{"formula": "tetragonal intermetallic Hf₅RuRh₄(110)", "sg": "No. 123", "case": "t_film = 7.0 Å", "xc": "HSE06 hybrid DFT", "density of states within about 0.2 eV of the Fermi level [states/eV per atom]": 0.390}
{"formula": "monoclinic Nb₂NiSi₂ (niobium nickel silicide)", "sg": "No. 12", "xc": "r2SCAN meta-GGA", "lattice constant a [Å]": 8.541, "lattice constant b [Å]": 5.038, "lattice constant c [Å]": 3.627, "density [g/cm³]": 7.066, "mean distance to the nearest neighbour [Å]": 2.415, "mean distance from Nb to its 15 nearest neighbours [Å]": 2.913}
{"formula": "TlHfS2F", "sg": "P21/m", "case": "(010) surface, 5.5 Å film", "xc": "HLE16", "ionization potential [eV]": 6.68}
{"formula": "stannite copper cadmium germanium sulfide", "xc": "DFT-LDA", "onset of strong absorption (10 per μm) [eV]": 1.575, "reflectance at 589 nm [%]": 28.24, "refractive index at 589 nm": 2.956, "extinction coefficient at 589 nm": 0.909, "refractive index at 193 nm": 2.339, "extinction coefficient at 193 nm": 1.795}
{"formula": "rhombohedral intermetallic Ir₂CoZn(112̄0)", "sg": "No. 160", "case": "t_film = 8.1 Å", "xc": "GGA-PBEsol", "work function [eV]": 4.61}
{"formula": "tetragonal MgZn₂WN₄ (magnesium zinc tungsten nitride)", "sg": "No. 121", "xc": "r2SCAN meta-GGA", "volume [Å³/atom]": 12.4}
{"formula": "FeN4", "sg": "P-1", "xc": "r2SCAN meta-GGA", "lattice constant a [Å]": 2.960, "lattice constant b [Å]": 3.747, "lattice constant c [Å]": 3.768}
{"formula": "tetragonal intermetallic Ir₃PtAl₄(110)", "sg": "No. 123", "case": "t_film = 8.2 Å", "xc": "GGA-PBEsol", "work function [eV]": 5.11}
{"formula": "tetragonal ScSbSe(110)", "sg": "No. 129", "case": "t_film = 10.7 Å", "xc": "GGA-PBEsol", "density of states within about 0.2 eV of the Fermi level [states/eV per atom]": 0.446}
{"formula": "rock-salt ScS", "sg": "Fm-3m", "case": "Mg substituting for Sc, 1 in 16", "xc": "GGA-PBEsol", "density of states within about 0.4 eV of the Fermi level [states/eV per atom]": 0.476}
{"formula": "orthorhombic MgCd₂HgTe₄ (magnesium cadmium mercury telluride)", "sg": "No. 38", "case": "neutral V_{Te} (next to 2 Cd and 2 Mg), 32-atom supercell, referenced to the pure elements", "xc": "optB86b-vdW", "remark": "doubtful: it includes the strain energy of another functional's geometry", "formation energy [eV]": 2.68}
{"formula": "Y4CuSeS2", "sg": "P2/m", "case": "Te substituting for Se, 1 in 4", "xc": "HSE06 hybrid DFT", "density of states within about 0.4 eV of the Fermi level [states/eV per atom]": 0.442}
{"formula": "orthorhombic In₄AlGaAs₂Sb₄", "sg": "No. 21", "xc": "PET-OMAD-S (machine-learned potential)", "bulk modulus [GPa]": 58}
{"formula": "triclinic ZrSnS₂Se₂", "sg": "No. 2", "case": "Ga_{Sn}, 1-in-4 replacement", "xc": "rev-vdW-DF2", "remark": "doubtful: it includes the strain energy of another functional's geometry", "substitution energy [eV]": 0.07}
{"formula": "trirutile Ta₂VO₆", "case": "W_{Ta}, 1-in-8 replacement", "xc": "r2SCANh", "remark": "not the ground state", "computed widest gap near the Fermi level [eV]": 0.747, "computed gap between filled and empty levels [eV]": 0.747, "net spin moment of the cell [μB]": 11, "largest spin moment on one atom [μB]": 2.511}
{"formula": "monoclinic CuAg₃Cd₂Sn₂Se₈", "sg": "No. 5", "xc": "GGA-PBEsol", "mean distance from Cu to its 4 nearest neighbours [Å]": 2.398, "mean distance from Ag to its 4 nearest neighbours [Å]": 2.590}
{"formula": "Sc8C2BiPb3", "sg": "Amm2", "xc": "r2SCAN meta-GGA", "mean distance from Bi to its 9 nearest neighbours [Å]": 3.155}
{"formula": "trigonal Nb₂CSe₂", "sg": "No. 164", "xc": "vdW-DF-C09", "volume [Å³/atom]": 17.2}
{"formula": "AgAlSnSe4", "sg": "I-4", "case": "P substituting for Se, 1 in 20", "xc": "r2SCAN+rVV10", "net spin moment of the cell [μB]": 1, "largest spin moment on one atom [μB]": 0.438}
{"formula": "tetragonal GdMn₂Si₂ (gadolinium manganese silicide)", "sg": "No. 139", "case": "(100) surface, t_film = 7.7 Å", "xc": "r2SCAN meta-GGA", "remark": "doubtful", "work function [eV]": 4.19}
{"formula": "orthorhombic ordered ZrS₁.₅Se₀.₅", "sg": "No. 31", "case": "ultrathin sheet, 1L", "xc": "r2SCAN meta-GGA", "ionization potential [eV]": 6.43, "experimental value": "ZrS1.5Se0.5 (alloy, P-3m1): ionisation energy = 6.74 eV ((001) face, photoemission threshold)"}
{"formula": "Sr₂CoPtO₆ (strontium cobalt platinum oxide)", "case": "film, in (100) orientation,, thickness ≈ 8 Å", "xc": "DFT-LDA", "density of states within about 0.2 eV of the Fermi level [states/eV per atom]": 0.661, "spin polarisation near the Fermi level [%]": -34.23, "largest spin moment on one atom [μB]": 1.885}
{"formula": "V6MoRu", "sg": "P4/mmm", "case": "Ta substituting for V (site 1 of 3), 1 in 24", "xc": "HSE06 hybrid DFT", "substitution energy [eV]": 0.48}
{"formula": "tetragonal Sc₂TiNbGe₂ (scandium titanium niobium germanide)", "sg": "No. 115", "case": "(001) surface, t_film = 22.0 Å", "xc": "r2SCAN meta-GGA", "work function [eV]": 2.81}